Calculated properties

## Al2Cu4InS4ScSe4 (C2, #5), biaxial ε_∥ = -2%, (100) plane
PBEsol results
volume per atom: 20.4 A^3/atom

## intermetallic V15Fe (Cmmm, #65), at 4 GPa
r2SCAN results
volume per atom: 12.8 A^3/atom

## intermetallic RuRhCo6 (Pmm2, #25), biaxial ε_∥ = -1%, (001) plane
PBEsol results
volume per atom: 11.1 A^3/atom

## intermetallic Au12InSn2 (I4/m, #87)
PET-OMAD-S (machine-learned potential) results
volume per atom: 17.9 A^3/atom

## V4MoSi3 (I4/mcm)
r2SCAN results
volume per atom: 13.3 A^3/atom

## intermetallic FeMn3Ni3 (R3m, #160), +0.8% [0001] uniaxial strain
r2SCAN results
volume per atom: 10.4 A^3/atom

## Cu2C2N2SeS (P3m1)
vdW-DF3-opt1 results
volume per atom: 17.9 A^3/atom

## intermetallic Sc2Pt3Pd3 (Pmmm, #47)
SevenNet-l3i5 (machine-learned potential) results
volume per atom: 16.1 A^3/atom

## UNi2Ge2 (I4/mmm)
r2SCAN results
remark: doubtful
volume per atom: 16.1 A^3/atom
measured: volume 15.96 Å³/atom (diffraction)

## Hf3ZrO8 (hafnium zirconium oxide) (P-1, #2)
HSE06 results
volume per atom: 9.8 A^3/atom

## Cu2WSe5 (copper tungsten selenide) (C2/m, #12)
PBEsol results
volume per atom: 23.5 A^3/atom

## Ni3AuIn5Sn3 (Cm)
r2SCAN results
volume per atom: 20.6 A^3/atom

## ZrTa7C4 (Pm)
HSE06 results
volume per atom: 14.1 A^3/atom

## BaRhSi (barium rhodium silicide) (P213, #198)
CHGNet 0.3.0 (machine-learned potential) results
volume per atom: 24.8 A^3/atom

## intermetallic Nb3Mo5 (P4/mmm, #123)
SG4 results
volume per atom: 16.1 A^3/atom

## intermetallic Fe4Pd3Pt2 (Imm2, #44)
EAM (force field) results
volume per atom: 13.2 A^3/atom